Computed values

| formula | space group | system | functional | volume [Å³ per atom] | experiment |
|---|---|---|---|---|---|
| MoNb2CN2 | P-6m2 | - | r2SCAN | 10.8 | - |
| rock-salt PbSe | Fm-3m, No. 225 | -1% uniaxial strain along [111] | PBE | 30.0 | unstrained PbSe (Fm-3m): volume = 28.71 Å³/atom (diffraction) |